Q: What does r2SCAN+rVV10 give for the (100) surface of ZnTa2O6 in Imm2 (11.3 Å slab)?
A: The specific surface energy is 1.35 J m-2.

Task: estimate the optB88-vdW result for a neutral N vacancy (site 2 of 4) in ScIn6GaN8 in C2/m (32-atom cell, from the pure elements) (remark: doubtful: it includes the strain energy of another functional's geometry).
Answer: defect formation enthalpy ΔHf 1.65 eV

Q: What does DFT-HSE06 give for the (100) surface of wurtzite-derived Mg2SbN3 in Cmc21 (10.3 Å film)?
A: The EA is 2.84 eV.

Task: estimate the optB88-vdW result for NbV4B6 in Cmmm.
Answer: average DOS within approximately ±0.4 eV of the Fermi level 0.361 states/eV per atom

Task: estimate the r2SCAN+SOC result for the (11-20) surface of SrIrCuZn in R3m (10.7 Å film).
Answer: average DOS within approximately ±0.2 eV of the Fermi level 0.444 states/eV per atom

Q: What does r2SCAN+rVV10 give for Ta3Nb2Fe in Cmmm (remark: doubtful: it includes the strain energy of another functional's geometry)?
A: The enthalpy of formation is 0.06 eV per atom.

Q: What does DFT-r2SCAN give for the (100) surface of Sr2FeReO6 in I4/m (8.3 Å film) (remark: doubtful)?
A: The avg. NN distance rNN is 1.978 Å, the distance between the top and bottom atomic planes of the slab is 8.338 Å and the shortest nearest-neighbor distance is 1.729 Å.

Q: What does r2SCAN+SOC give for Hf2Pt9Ga in P4/mmm?
A: The average DOS within approximately ±0.4 eV of the Fermi level is 0.373 states/eV per atom.

Task: estimate the DFT-r2SCAN result for a neutral Ir-on-In antisite in IrZnIn2 in P63/mmc (32-atom cell).
Answer: average DOS within approximately ±0.4 eV of the Fermi level 0.318 states/eV per atom

Q: What does HISS+SOC give for the (110) surface of MgRhPdZn in F-43m (4.3 Å slab)?
A: The vacuum work function is 4.20 eV.

Task: estimate the DFT-HSE06 result for the (010) surface of RuCrP2 in Pmc2_1 (12.2 Å slab) (remark: doubtful: it includes the strain energy of another functional's geometry).
Answer: specific surface energy 2.53 J m-2

Task: estimate the DFT-HSE06 result for a (001) film of Ta2Rh2In (film thickness ~8 Å, plane indexed on the ordered lattice, Mo replacing the outermost Ta atoms).
Answer: average DOS within approximately ±0.2 eV of the Fermi level 1.126 states/eV per atom

Q: What does PBEsol+DMFT give for the (100) surface of ScRh2Si2 in I4/mmm (3.9 Å film)?
A: The largest lasting magnetic moment of any d shell in the paramagnetic regime is 0.041 Bohr magnetons, the maximum short-time (τ = 0) d-shell moment is 1.141 Bohr magnetons and the quasiparticle mass enhancement factor m*/mb is 1.036.

Q: What does BEEF-vdW give for FrNa2LiCu2P2 in C2/m?
A: The calculated band gap is 0.93 eV.

Q: What does r2SCAN+D3(BJ)-ATM give for the Sn(P) defect in wurtzite-derived Zn2PN3 (1/6 substitution)?
A: The energy of substitution is 5.01 eV.

Q: What does BEEF-vdW give for the Hf(V) defect in Ta2VSi2 in P4/mbm (1/6 substitution)?
A: The average DOS within approximately ±0.4 eV of the Fermi level is 0.628 states/eV per atom.

Task: estimate the DFT-HSE06 result for Rb2TlInI4 in P2/m.
Answer: calculated largest gap near EF 3.382 eV and calculated occupied-unoccupied gap 3.382 eV

Q: What does DFT-HSE06 give for the Zr(Pt) defect in Sn3PtS3Se5 in P3m1 (1/4 substitution) (remark: doubtful: it includes the strain energy of another functional's geometry)?
A: The energy of substitution is -2.92 eV.

Q: What does DFT-PBEsol give for the Cu(Fe) defect in Mn3FeB4 in Pm (1/4 substitution)?
A: The energy of substitution is 1.53 eV.

Task: estimate the DFT (LDA) result for F substituting for B in VB2 in P-3m1 (1 in 36).
Answer: average DOS within approximately ±0.4 eV of the Fermi level 0.427 states/eV per atom

Task: estimate the DFT-r2SCAN result for AgCd2GaO4 in Aem2.
Answer: a 6.896 Å, cell parameter along the b axis 6.855 Å, c-axis lattice parameter 10.17 Å, D_calc 6.443 g/cc, avg. NN distance rNN 1.994 Å and average distance between Ag and its 4 nearest neighbours 2.337 Å

Task: estimate the HISS result for Y2Sc12Se15S in P-4m2.
Answer: average DOS within approximately ±0.4 eV of the Fermi level 0.323 states/eV per atom

Task: estimate the DFT-HSE06 result for Sr3SiO in Imma.
Answer: calculated band gap 0.56 eV
When Sr3SiO (Pnma) is measured, the optical gap is 0.84 eV (from a Tauc plot for a direct gap, at room temperature, by diffuse reflectance, on a pressed powder).

Q: What does DFT-HSE06 give for the neutral Vac(Ag) defect in Ca2AgAl7 in P4mm (periodic cell with 40 atoms)?
A: The average DOS within approximately ±0.4 eV of the Fermi level is 0.219 states/eV per atom.